First-principles data

zinc-blende HgTe, at 8 GPa by PET-MAD-S 1.6 (machine-learned potential) => cell volume per atom 30.9 Å3/atom [lab value: HgTe (F-43m) at ambient pressure: volume = 34.01 Å³/atom (diffraction)]
hexagonal strontium antimonide SrSb [P-62m, No. 189] by GGA-PBEsol => cell volume per atom 36.0 Å3/atom